Calculated properties

Formula; Symmetry; Theory; Remark; Formation energy [eV/atom]; observed
Pt₃Fe; #194; r²SCAN; -; -0.3; Pt3Fe (Pm-3m): formation enthalpy = -82.6 kJ/mol (give or take 0.024)
Cu₅Ag₂Ni; #160; r²SCAN; -; 0.1; -
Zn₂Pd₉W; #123; MS-PBEl; doubtful: it includes the strain energy of another functional's geometry; -0.3; -
In₃Pt₂Sr; #63; r²SCAN; -; -0.7; -
Tl₂LaAcTe₄; #10; PBEsol; -; -1.1; -
AgAuGe₄P₄; #13; PBEsol; -; 0.1; -
In₂Pd; #140; BLYP; doubtful: it includes the strain energy of another functional's geometry; -0.3; -
CrHf₂Si₂; #127; r²SCAN; doubtful: it includes the strain energy of another functional's geometry; -0.6; -